Ag2Ga2SSe3 (C2, #5) was studied in r2SCAN meta-GGA, where its formation energy per atom equals -0.57 eV/atom. BeAg2TiSe4 (I-4, #82) (3 GPa) was studied in HLE16, where its theoretical min. direct gap equals 1.436 eV. Within HSE06 hybrid DFT, Au2AgZn4 (R-3m, #166) (at the lattice parameters of Au2CuZn4) is found to have a near-Fermi-level density of states (DOS, window half-width ≈ 0.2 eV) of 0.219 states/eV per atom. Sc2BiO2 (I4/mmm, #139) was studied in r2SCAN meta-GGA, where its formation energy per atom equals -2.79 eV/atom. Within mBEEF, Sr4PbSe5 (I4/m, #87) is found to have a cell volume per atom of 31.1 Å³/atom. Within r2SCAN+D3(BJ), In2Al3GaAs4P2 (Cm) is found to have a cell volume per atom of 23.5 Å³/atom. Cs2SeS2 (Cmc2_1, #36) was studied in r2SCAN+D3(BJ)-ATM, where its low-frequency dielectric constant equals 7.3. Within HSE06 hybrid DFT, Li2CdI4 (P-42m, #111) (biaxially strained by +1.2% in the (001) plane) is found to have a theoretical min. direct gap of 3.643 eV. Within DFT-LDA, FrCsAgInCl6 (F-43m, #216) is found to have a theoretical bandgap energy of 0.79 eV. Within DFT-LDA, NiAs-type TiS (-2.4% biaxial strain in (10-10), no Poisson relaxation) (remark: doubtful: the average over energy may be far from the value at the Fermi level itself, and can even change the other way) is found to have a near-Fermi-level density of states (DOS, window half-width ≈ 0.2 eV) of 0.550 states/eV per atom. Within r2SCAN+SOC, PdRh2Pt (I-4m2) is found to have a near-Fermi-level density of states (DOS, window half-width ≈ 0.2 eV) of 1.580 states/eV per atom and a mean Fermi velocity ⟨v_F⟩ of 3.034 10⁵ m/s. Within r2SCAN+rVV10, AuCd-type MoPt (remark: doubtful: it includes the strain energy of another functional's geometry) is found to have a formation energy per atom of -0.35 eV/atom. Hf4AuZnN2 (P-6m2, #187) was studied in r2SCAN+SOC (remark: doubtful: it includes the strain energy of another functional's geometry), where its formation energy per atom equals -1.12 eV/atom. Within GFN1-xTB (tight binding), BN (P-6m2, #187) (4.5 GPa) is found to have a theoretical min. direct gap of 3.765 eV. Experiment gives BN (hexagonal (layered), P63/mmc) a smallest direct gap of 6.42 eV (film, 300 K, photocurrent excitation spectroscopy). GaAl3As4 (Pm, #6) was studied in PET-OMAD-S (machine-learned potential), where its bulk modulus B_0 equals 69 GPa. wurtzite ZnO (P6_3mc, #186) (biaxially strained by -0.75% in the (10-10) plane) was studied in rev-vdW-DF2, where its theoretical min. direct gap equals 0.735 eV. Measurements on unstrained ZnO (P63mc) find a band gap of 3.2 eV (300 K).